{"formula": "As2FeGaO6", "sg": "R3", "xc": "PBE+U", "magnetic moment per atom [Bohr magnetons per atom]": 0.50}
{"formula": "hcp silver", "sg": "P63/mmc", "case": "ε_[0001] = -1%, uniaxial", "xc": "PBE", "V/N [Å^3/atom]": 17.8, "observed": "unstrained Ag (P63/mmc): volume = 17.81 Å³/atom (diffraction)"}
{"formula": "monoclinic ordered Ge0.5Si0.5O2", "sg": "C2", "xc": "PBE", "V/N [Å^3/atom]": 16.0}
{"formula": "w-BN", "sg": "P63mc", "case": "-0.8% biaxial strain in the (10-10) plane", "xc": "GW (G0W0@PBE)", "calculated bandgap energy [eV]": 6.74, "observed": "unstrained BN (hexagonal, P63/mmc): band gap = 5.8 eV (298 K)"}
{"formula": "orthorhombic LAO (LaAlO3)", "sg": "Imma", "case": "+3.6% (001) biaxial strain", "xc": "r2SCAN", "strain energy per atom [meV atom⁻¹]": 35.51, "mean biaxial stress (tension positive) [GPa]": 13.80}
{"formula": "cubic sodium hexafluoroantimonate (NaSbF6)", "sg": "Fm-3m", "case": "[110] axis strained by +1.6%, remaining dimensions unchanged", "xc": "PET-OMAD-S+D3(BJ) (machine-learned potential)", "strain energy per atom [meV atom⁻¹]": 0.505, "uniaxial stress (tension positive) [GPa]": 0.546}
{"formula": "rhombohedral potassium metaantimonate (KSbO3)", "sg": "R-3", "case": "+2.25% shear, axes [0001] and [11-20]", "xc": "HSE06+D3(BJ)-ATM", "calculated minimum vertical band gap [eV]": 4.399}
{"formula": "CsCl-type InLa", "sg": "Pm-3m", "xc": "PBEsol", "bulk modulus B0 [GPa]": 54}